DFT results

La7Ni3 in P63mc, (10-10) biaxial strain, ε∥ = +2%, ε⊥ = 0 / WC / density of states within about 0.4 eV of the Fermi energy 1.212 states/eV per atom
Ga4As3Sb in Amm2 / PBEsol / unit-cell parameter a 4.086 Å / b lattice parameter 8.181 Å / length of lattice vector c 11.56 Å / ρ 5.375 g cm⁻³ / mean nearest-neighbour (NN) spacing 2.475 Å
BrCdHgP in Pmm2 / B3LYP / theoretical lowest direct bandgap 2.162 eV
CsNaO4Se in P-3m1 / optB88-vdW (remark: doubtful) / direction-averaged hole mass mh (harmonic mean) 4.292 m_e
AsGa4P3 in P-4m2, (001) biaxial strain, ε∥ = -2.4%, ε⊥ = 0 / LDA / mean nearest-neighbour (NN) spacing 2.314 Å / shortest Ga–neighbor distance in the first coordination shell 2.306 Å / distance from gallium to the furthest atom in its first coordination sphere 2.367 Å
WTaCSi in R3m / r2SCAN / mean atomic volume 14 Å3/atom
Ag3In3Ni4 in P2/m, (100)-plane biaxial strain: +1.5% / PBE / density of states within about 0.2 eV of the Fermi energy 0.625 states/eV per atom / strain energy 3.880 meV atom⁻¹ / average in-plane normal stress (+ tensile, − compressive) 2.393 GPa
Mo2SSe3, 2D sheet, +1.6% in-plane biaxial strain / LDA (VWN) / effective mass of electrons 0.45 m_e
Co6TaW in P4/mmm / LAK (remark: doubtful) / total magnetic moment per atom 0.3 μ_B/atom
HfTiGe2 in Pmmn / revPBE (remark: doubtful: it includes the strain energy of another functional's geometry) / ΔEf -0.4 eV atom⁻¹
α-Sn in Fd-3m / PET-OMAD-S (machine-learned potential) / mean atomic volume 35 Å3/atom; vs experiment: volume = 34.19 Å³/atom (diffraction)
C14 HfFe2 in P63/mmc / LDA (VWN) / density of states within about 0.4 eV of the Fermi energy 1.060 states/eV per atom / spin polarization near the Fermi level -8.31 % / largest on-site spin moment 1.608 Bohr magnetons
Ge3Si2Sn in Imm2 / r2SCAN / mean atomic volume 23 Å3/atom
Zr4Sb5P3 in Pm / PET-OMat-S (machine-learned potential) / Hill-averaged shear modulus GH 35.77 GPa / Hill Young's modulus EH 92.81 GPa
GeSiW in I4mm, (100)-plane biaxial strain: +0.75% / PET-MAD-S 1.6 (machine-learned potential) / strain energy 1.929 meV atom⁻¹ / average in-plane normal stress (+ tensile, − compressive) 2.951 GPa
Bi2Hg3 in P-3m1 / PET-OMAD-S (machine-learned potential) (remark: doubtful: it relaxed to a cell whose proportions differ from the given one's by over 8%; without LO-TO splitting) / top zone-centre optical mode 93 cm^-1
Si3As3N in P63/m, +1.5% biaxial strain in the (0001) plane / PBEsol / mean atomic volume 21 Å3/atom
GeSb2Sc2Se7 in P-3m1 / vdW-DF-C09 / direction-averaged hole mass mh (harmonic mean) 0.728 m_e
CoNi3Sn4 in R3 / WC / density of states at the Fermi energy 0.576 states/eV per atom
Ge2IrNi3Si2 in Pm, (001)-plane biaxial strain: +3% / revPBE / theoretical bandgap 0.0 eV
GeO8TiZr2 in Cm, (010) biaxial strain, ε∥ = -3.6%, ε⊥ = 0 / SevenNet-0 (machine-learned potential) / strain energy 42.02 meV atom⁻¹ / average in-plane normal stress (+ tensile, − compressive) -14.96 GPa
AsCaISr in Pmm2, (001)-plane biaxial strain: -0.5% / LAK / mean atomic volume 45 Å3/atom
Ge4NiPt2Zr in Pm, ε_[010] = -2%, uniaxial / PBE / theoretical bandgap 0.0 eV
TiNbAl4 in Amm2 / r2SCAN / ρ 4.348 g cm⁻³ / mean nearest-neighbour (NN) spacing 2.713 Å / unit-cell parameter a 3.964 Å / b lattice parameter 3.916 Å / length of lattice vector c 12.24 Å / average distance from the Nb site to its 12 nearest neighbors 2.842 Å
SSe3Zn4 in R3m / HSEsol / theoretical lowest direct bandgap 2.409 eV
FeMnNi2P2 in Pmn21 / PET-OMat-S (machine-learned potential) / Hill-averaged shear modulus GH 64.43 GPa / Hill Young's modulus EH 172.8 GPa
BiIO2Th2 in P4mm / LDA / mean atomic volume 22 Å3/atom
BN in P-6m2 / GFN1-xTB (tight binding) / Hill-averaged shear modulus GH 78.64 GPa / Hill Young's modulus EH 195.1 GPa / elastic modulus C11 837.4 GPa / elastic modulus C12 238.8 GPa / elastic modulus C13 0.90 GPa / elastic modulus C33 9.89 GPa; vs experiment: BN (cubic (c-BN), F-43m): shear modulus = 405 GPa; BN (hexagonal, P63/mmc): Young's modulus = 84 GPa (ceramic)
As2BGa in P-4m2 / PET-OMAD-S (machine-learned potential) / elastic modulus C44 69.62 GPa / polycrystalline Poisson's ratio ν (Hill average) 0.243 / calculated Vickers hardness (empirical relation) 8.642 GPa / longitudinal wave speed cL in a polycrystal 5.606 km s⁻¹ / polycrystalline shear wave velocity 3.264 km s⁻¹ / Debye temperature from elastic constants 412.9 K
B2 FeRh in Pm-3m, -3% biaxial strain in the (001) plane / PBEsol / total magnetic moment per atom 2.1 μ_B/atom; vs experiment: unstrained FeRh (CsCl-type, Pm-3m): saturation moment per atom = 1.85 μB (polycrystal, 52.0 at.% Rh; high-temperature ferromagnetic phase, extrapolated to 0 K, magnetization)
In2N5Sc2Y in R3m, under uniaxial strain of +1.5% in the [11-20] direction, other dimensions fixed / PBEsol / mean nearest-neighbour (NN) spacing 2.289 Å / shortest Sc–neighbor distance in the first coordination shell 2.252 Å / distance from scandium to the furthest atom in its first coordination sphere 2.324 Å
Mg2SSe in R-3m, (11-20)-plane biaxial strain: -1.2% / PBEsol / effective mass of electrons 0.32 m_e